Calculated properties

| Crystal | Symmetry | Case | observed | Method | Remark | Result |
|---|---|---|---|---|---|---|
| In4PAsSb2 | Ama2 | - | - | LDA | - | total-energy difference E − E(ordered I-4) 7.921 meV per atom |
| LuLaO3 | P3m1 | - | - | PBEsol | doubtful | me* 1.17 m₀ |
| face-centered cubic Rh | - | - | shear modulus = 147 GPa (fcc), Young's modulus = 378 GPa (fcc, 293 K, dynamic), C11 = 413 GPa (fcc, 300 K), C12 = 194 GPa (single crystal) | PBE | - | DOS near EF (about ±0.2 eV) 1.400 states/eV per atom; mean carrier speed at the Fermi energy 5.797 10⁵ m/s; polycrystalline shear modulus in the Voigt-Reuss-Hill approximation 150.6 GPa; E_VRH 377.2 GPa; C11 405.9 GPa; C12 177.4 GPa |
| GaLaO3 | Imma | uniaxial strain ε = +1.5% along [001] | - | PBE+D3 | - | ΔE vs. the undeformed cell 2.114 meV per atom; stress along the uniaxial loading direction (positive for tension) 3.753 GPa |
| TaScO4 | P-4m2 | - | - | r2SCAN+D3(BJ) | - | volume 10.4 Å^3/atom |
| hexagonal K3Sb | - | at p = 4 GPa | K3Sb (α, P63/mmc) at ambient pressure: band gap = 1.1 eV | HSE06@PBE | - | calculated Eg^dir 1.412 eV |
| Al4P3As | Pmm2 | - | - | PET-MAD-S 1.6 (machine-learned potential) | - | polycrystalline shear modulus in the Voigt-Reuss-Hill approximation 45.66 GPa; E_VRH 114.2 GPa; VRH Poisson's ratio 0.250; empirically estimated Vickers hardness 6.895 GPa; longitudinal wave speed cL in a polycrystal 7.108 km s⁻¹; transverse wave speed cT in a polycrystalline solid 4.102 km s⁻¹ |
| WSeTe | P-6m2 | -0.5% (0001) biaxial strain | - | rev-vdW-DF2 | - | lowest optical phonon frequency at Γ (imaginary shown as negative) 23.02 cm-1 |
| BiCu2LaBa2O7 | Pmm2 | - | - | MACE-MPA-0 (machine-learned potential) | - | ΔEf -2.05 eV per atom |
| ReWMo2O12 | I4mm | +1.2% uniaxial strain along [001] | - | PBEsol | - | volume 13.8 Å^3/atom |
| BiAuCl4 | Cmmm | - | - | PBE+D3(BJ) | - | lowest optical phonon frequency at Γ (imaginary shown as negative) -99.93 cm-1 |
| layered CoLiO2 | R-3m | +1% (0001) biaxial strain | - | PBE | - | lattice strain perpendicular to the (0001) planes -0.595 % |
| cubic SrF2 | Fm-3m | +2% (110) biaxial strain | unstrained SrF2 (Fm-3m): volume = 16.26 Å³/atom (diffraction) | PET-OMat-S (machine-learned potential) | - | volume 17.2 Å^3/atom |
| NbFePb2O6 | Pmm2 | - | - | PBE | doubtful | me* 1.32 m₀ |
| SnSiC2 | P3m1 | - | - | PBEsol | - | lattice parameter a 3.320 angstrom; lattice constant c 10.95 angstrom; mass per unit volume 5.426 g/cm^3; average nearest-neighbour interatomic distance 1.973 angstrom |
| PbGe3 | P-4m2 | on the lattice of SnGe3 | - | r2SCAN+rVV10 | - | polycrystalline shear modulus in the Voigt-Reuss-Hill approximation 33.52 GPa; E_VRH 86.61 GPa; C11 118.7 GPa; C12 36.50 GPa; C13 53.08 GPa; C33 102.0 GPa |
| Hg4Se3Te | Pmm2 | - | - | LDA | without LO-TO splitting | highest optical phonon frequency at Γ 178 cm-1 |
| K2NaAlF6 | Fm-3m | +0.75% biaxial strain in the (111) plane | - | PBE | doubtful | orientationally averaged effective hole mass (harmonic average) 4.048 m₀ |
| Zr2Ca2Se3Te3 | Amm2 | - | - | PBEsol | - | volume 30.0 Å^3/atom |
| PbSn2SiO8 | I-4m2 | - | - | r²SCAN | - | calculated Eg^dir 0.718 eV |
| Ga2MgGeN4 | Pmm2 | +2% (001) biaxial strain | - | PBEsol+D3 | - | ΔE vs. the undeformed cell 5.405 meV per atom; mean biaxial stress (tension positive) 3.608 GPa |
| InAlN2 | P3m1 | -3% uniaxial strain along [0001] | Al0.5In0.5N (alloy, wurtzite, P63mc): optical gap = 2.56 eV (film, sputtered on sapphire, degenerate n-type 10^20-10^21 cm-3, Burstein-Moss shifted) | GW (G0W0@PBE) | - | calculated Eg^dir 1.647 eV |
| Cd3Ga2SnO8 | Cm | +1% biaxial strain in the (100) plane | - | PBE | doubtful | orientationally averaged effective hole mass (harmonic average) 1.458 m₀ |
| Al2ScGa3N6 | P31m | - | - | PET-MAD-S 1.6 (machine-learned potential) | - | ΔEf -1.19 eV per atom |